First-principles data

In the lab, unstrained NaGe3P3 (Pmc21) shows a band gap of 2.06 eV (powder, diffuse reflectance). At the DFT (PBE) level, NaGe3P3 [Pmc2_1, no. 26] (-1% (001) biaxial strain) shows a calculated band gap Eg of 1.11 eV.
At the DFT (PBEsol) level, In2Ga5As2Sb5 [Cm, no. 8] shows a V/N of 28.4 Å3/atom.
According to DFT (PBEsol), PtAs2 [Pa-3, no. 205] (remark: without LO-TO splitting) has an ω_max(Γ) of 280 1/cm.
According to DFT (PBE), ordered Bi2Se0.75S0.25 [P3m1, no. 156] (ε_[0001] = +1.6%, uniaxial) has a mean ε_trans of -0.452 %.
According to DFT (PBEsol), ordered Zr0.5Hf0.5O2 [P2_1/c, no. 14] (ε_[001] = -2.25%, uniaxial) has a longest Hf bond length in the first coordination shell of 2.083 Å and a mean ε_trans of 0.812 %.
According to DFT (PBE), TaW2 [Fmmm] (+1.5% biaxial strain in the (001) plane) has a lowest ω_opt(Γ) (< 0 if imaginary) of 119.5 1/cm.
At the DFT (PBE) level, ordered Ge0.2Sn0.8Se0.2Te0.8 [I4mm, no. 107] shows a ΔEf of -0.26 eV per atom.
At the r2SCAN+rVV10 level, V5B2Si [I4/mcm, no. 140] shows a calculated band gap Eg of 0.00 eV.
According to PBEsol+D3, LiAgGa2S4 [I-42m, no. 121] has a hole conductivity effective mass (directional harmonic mean) of 0.815 m_e.
According to DFT (PBEsol), normal spinel MgIn2O4 (under an applied pressure of 1.5 GPa) has a V/N of 12.7 Å3/atom.
At the PW91 level, TiN (ε_[001] = -2%, uniaxial) shows a lowest ω_opt(Γ) (< 0 if imaginary) of 494.3 1/cm.
At the DFT (PBEsol) level, Fe2CoPt [Cmmm, no. 65] shows a near-Fermi-level density of states (DOS, window half-width ≈ 0.2 eV) of 0.887 states/eV per atom, a Fermi velocity averaged over the Fermi surface of 3.102 10⁵ m/s and a largest atomic spin magnetic moment of 2.695 μB.